Computed values

* Sr3Sc2Si3O12 [Ia-3d]: r2SCAN average volume per atom 12.3 Å³ per atom
* orthorhombic Sr2Hg4Nb3O10 [Cmmm, #65]: r²SCAN+rVV10 average volume per atom 16.2 Å³ per atom
* Ba3Al6Ge2O16 [P1]: r2SCAN average volume per atom 15.4 Å³ per atom
* rhombohedral WSi2As4 [R3m, #160]: r2SCAN average volume per atom 21.6 Å³ per atom
* ZnInN2 [I-42d]: r²SCAN+rVV10 average volume per atom 13.5 Å³ per atom
* cubic Nb6InSi [Pm-3, #200]: r2SCAN average volume per atom 17.6 Å³ per atom
* monoclinic CrCoB8 [P2/m, #10]: r2SCAN average volume per atom 7.3 Å³ per atom
* UV(BO3)2 [R-3]: r²SCAN+U average volume per atom 11.1 Å³ per atom
* rhombohedral HgGa2Si6Se2 [R-3m, #166]: HSEsol average volume per atom 23.2 Å³ per atom
* monoclinic RbYHf2O6 [C2/m, #12]: r²SCAN0 average volume per atom 16.1 Å³ per atom
* tetragonal Au4SiO8 [P-4m2, #115]: r²SCANh average volume per atom 13.8 Å³ per atom
* monoclinic LiCaTiTaO6 [P2_1, #4]: r2SCAN average volume per atom 11.2 Å³ per atom
* tetragonal Cu3Ag [P4/nmm, #129]: r2SCAN average volume per atom 12.9 Å³ per atom
* trigonal LiSc4B4O2N [P-3m1, #164]: PBEsol average volume per atom 10.1 Å³ per atom
* zircon (ZrSiO4): r2SCAN average volume per atom 10.9 Å³ per atom; vs lab value: volume = 10.86 Å³/atom (diffraction)
* orthorhombic CaLa(O2)2F [Pnma, #62]: r2SCAN average volume per atom 13.2 Å³ per atom
* orthorhombic BaAu2SnS4 [I222, #23]: r²SCAN+rVV10 average volume per atom 25.9 Å³ per atom
* monoclinic aluminum oxyhydroxide [P2_1/m, #11]: r2SCAN average volume per atom 7.8 Å³ per atom; vs lab value: AlO(OH) (Pnma): volume = 7.38 Å³/atom (diffraction)
* monoclinic MnBe2B2 [C2/m, #12]: r2SCAN average volume per atom 8.7 Å³ per atom
* orthorhombic CrFeB4 [Pmmn, #59]: r2SCAN average volume per atom 7.8 Å³ per atom
* Ga3AlP4 [P-43m]: HSE06 average volume per atom 20.4 Å³ per atom
* triclinic Bi2NOF11 [P1, #1]: r²SCAN+rVV10 average volume per atom 13.8 Å³ per atom
* LuC [Fm-3m]: r2SCAN average volume per atom 14.7 Å³ per atom
* GaMo4Se4S4 [F-43m]: r2SCAN average volume per atom 19.9 Å³ per atom